Calculated properties

| formula | symmetry | case | functional | remark | result | experiment |
|---|---|---|---|---|---|---|
| Ge₅SiN₈ | F4̄3m | - | DFT-PBE | - | elastic stiffness constant C44 227.9 GPa; Hill-averaged Poisson ratio 0.199; calculated Vickers hardness (empirical relation) 25.95 GPa; longitudinal sound speed in the polycrystalline material 8.723 km/s; transverse sound velocity vt of the polycrystalline aggregate 5.348 km/s; θD from the mean sound velocity 817.6 K | - |
| SnVSe₄ | - | 2D sheet | DFT-PBE | - | electronic DOS in a window of about ±0.2 eV centered on the Fermi energy 0.467 states/eV per atom; maximum atom-resolved spin moment 0.800 Bohr magnetons | - |
| HfSnSi2O8 | I-4m2 | - | DFT-PBEsol | - | volume per atom 10.7 Å³/atom | - |
| SnInAu | Cm | - | PW91 | doubtful: it includes the strain energy of another functional's geometry | formation energy per atom -0.15 eV atom⁻¹ | - |
| SnTiBa₂O₆ | P4/mmm | - | DFT (r2SCAN) | - | formation energy per atom -2.97 eV atom⁻¹ | - |
| NaCl-type ytterbium monosulfide | - | - | r2SCAN+D3(BJ)-ATM | - | volume per atom 21.1 Å³/atom | volume = 22.87 Å³/atom (diffraction) |
| 21R-SiC | R3m | -0.8% biaxial strain in the (10-10) plane | DFT-PBEsol | - | theoretical band-gap energy 1.67 eV | unstrained SiC (21R, R3m): band gap = 2.86 eV (4.2 K, indirect, exciton gap (exciton binding energy not added)) |
| Mg₂AsI | R3m | under biaxial strain of -1.5% in the (0001) plane | DFT-PBEsol | - | E_strain 3.784 meV/atom; mean in-plane stress (negative in compression) -1.312 GPa | - |
| VWO5 | Pmn21 | +2.4% biaxial strain in the (001) plane, other dimensions held | LAK | - | theoretical band-gap energy 0.69 eV | - |
| rutile GeO2 | P42/mnm | +1.6% uniaxial strain along [100], other dimensions held | WC | - | direction-averaged hole mass mh (harmonic mean) 1.639 m₀; E_strain 2.029 meV/atom; uniaxial tensile stress (negative in compression) 4.107 GPa | - |
| SnNa₂CSiO₇ | P2₁/m | - | DFT-PBEsol | - | formation energy per atom -2.05 eV atom⁻¹ | - |
| hexagonal lanthanum oxide | P3̄m1 | +1.5% biaxial strain parallel to (101̄0), zero out-of-plane strain | HSE06@PBE | - | theoretical smallest direct gap 5.854 eV | La2O3 (C-form, Ia-3): optical gap = 5.6 eV (film, onset of strong absorption, UV absorption edge) |
| rock-salt titanium nitride | - | uniaxial [110] strain of +0.5% | MEAM (force field) | without LO-TO splitting | highest-frequency Γ mode without LO–TO splitting 548 cm⁻¹ | - |
| InBN₂ | P6̄m2 | - | rev-vdW-DF2 | - | formation energy per atom 1.05 eV atom⁻¹ | - |
| In₃PdNi₂ | Cmmm | - | WC | - | electronic DOS in a window of about ±0.2 eV centered on the Fermi energy 0.507 states/eV per atom | - |
| W₄Se₅Te₃ | P3m1 | under biaxial strain of -3.6% in the (0001) plane | PBE0@PBE | - | theoretical band-gap energy 1.74 eV | - |